When RhPtZn2 in Fm-3m is calculated with PBEsol + SOC, the phonon-limited resistivity at 300 K is 3.7 μΩ cm.

When Mo3S4 in R-3 is calculated with DFT (r2SCAN), the phonon-limited resistivity at 300 K is 510.0 μΩ cm.

When SrMg2Cu2Ge2 in R-3m is calculated with DFT (r2SCAN), the phonon-limited resistivity at 300 K is 19.0 μΩ cm.

When LaPd2In in P63/mmc is calculated with DFT (r2SCAN), the phonon-limited resistivity at 300 K is 20.0 μΩ cm.

When Ba3MnN3 in P6_3/m is calculated with DFT-PBEsol, the phonon-limited resistivity at 300 K is 220.0 μΩ cm.

We ran DFT-PBEsol on Mn3Co3Si2 in R3m and found that its phonon-limited resistivity at 300 K is 150.0 μΩ cm.

When Co3Ir in Pmm2 is calculated with DFT-PBEsol, the phonon-limited resistivity at 300 K is 17.0 μΩ cm.

We ran DFT (r2SCAN) on SrPd2Ge2 in I4/mmm and found that its phonon-limited resistivity at 300 K is 31.0 μΩ cm.

We ran DFT (r2SCAN) on B2 WMo and found that its phonon-limited resistivity at 300 K is 6.3 μΩ cm.

We ran DFT-PBEsol on Pd5Al in Pnma and found that its phonon-limited resistivity at 300 K is 9.3 μΩ cm.

When ThCr2Si2-type BaRh2As2 in I4/mmm is calculated with DFT (r2SCAN), the phonon-limited resistivity at 300 K is 39.0 μΩ cm.

We ran DFT (r2SCAN) on SrCaNi2In4 in Amm2 and found that its phonon-limited resistivity at 300 K is 20.0 μΩ cm.

When HfZn2Sn in P4/mmm is calculated with DFT (r2SCAN), the phonon-limited resistivity at 300 K is 12.0 μΩ cm.

When B33 HfPt in Cmcm is calculated with DFT (r2SCAN), the phonon-limited resistivity at 300 K is 19.0 μΩ cm.

When Y5S7 in C2/m is calculated with DFT (r2SCAN), the phonon-limited resistivity at 300 K is 77.0 μΩ cm.

We ran DFT-PBEsol on NbSe3 (niobium triselenide) in P2_1/m and found that its phonon-limited resistivity at 300 K is 250.0 μΩ cm.

We ran DFT-PBEsol on LaCo13 in Fm-3c and found that its phonon-limited resistivity at 300 K is 18.0 μΩ cm.

We ran PBEsol + SOC on HfRh4Zn2Al in P4/mmm and found that its phonon-limited resistivity at 300 K is 8.4 μΩ cm.

We ran DFT (r2SCAN) on DyCdGa in P-62m and found that its phonon-limited resistivity at 300 K is 44.0 μΩ cm.

When Hf2Ge (I4/mcm) is measured, the resistivity is 40 μΩ cm (polycrystal, 293 K, four-probe). We ran DFT (r2SCAN) on Hf2Ge in I4/mcm and found that its phonon-limited resistivity at 300 K is 23.0 μΩ cm.

We ran DFT (r2SCAN) on B11 TiAu in P4/nmm and found that its phonon-limited resistivity at 300 K is 16.0 μΩ cm.

We ran PBEsol + SOC on Hf4AlC2S in P-6m2 and found that its phonon-limited resistivity at 300 K is 21.0 μΩ cm.

When YAgSb2 in P4/nmm is calculated with DFT (r2SCAN), the phonon-limited resistivity at 300 K is 24.0 μΩ cm.

We ran DFT (r2SCAN) on SrAg2InGa in Imm2 and found that its phonon-limited resistivity at 300 K is 19.0 μΩ cm.